First-principles data

* Pt3Zn4Ag4O12 (R3m): HSE06 hybrid DFT volume per atom 13 Å^3/atom
* α-manganese(II) pyrovanadate: r2SCAN+U volume per atom 13 Å^3/atom [measured: Mn2V2O7 (C2/m): volume = 12.85 Å³/atom (diffraction)]
* ZnAu2Ba2 (Immm): r2SCAN meta-GGA volume per atom 30 Å^3/atom
* Al2Ni8P (I4/mmm): r2SCAN meta-GGA volume per atom 11 Å^3/atom
* Pt7Mg4Pr23 (P63mc): r2SCAN meta-GGA volume per atom 31 Å^3/atom
* Mn3Pd2 (C2/m): r2SCAN+rVV10 volume per atom 14 Å^3/atom
* CaY8Bi7Te24 (R3m): r2SCAN meta-GGA volume per atom 36 Å^3/atom
* Th3N4 (trithorium tetranitride) (R-3m): r2SCAN meta-GGA volume per atom 17 Å^3/atom [measured: volume = 16.96 Å³/atom (diffraction)]
* CdMg3CaTe5 (P21): r2SCAN+rVV10 volume per atom 35 Å^3/atom
* Bi2MgO6 (magnesium bismuthate) (P321): r2SCAN meta-GGA volume per atom 12 Å^3/atom
* AlCo2Mn2 (I4/mmm): r2SCAN meta-GGA volume per atom 12 Å^3/atom
* type-I clathrate Pt3Ba4Si20: r2SCAN meta-GGA volume per atom 21 Å^3/atom
* V2CrTe3 (Cmcm): r2SCAN+rVV10 volume per atom 23 Å^3/atom
* Pd3Fe (P4/mmm): r2SCAN meta-GGA volume per atom 14 Å^3/atom
* TcBiO5 (P-1): rev-vdW-DF2 volume per atom 16 Å^3/atom
* LiZnGaAs2 (I212121): r2SCAN+rVV10 volume per atom 19 Å^3/atom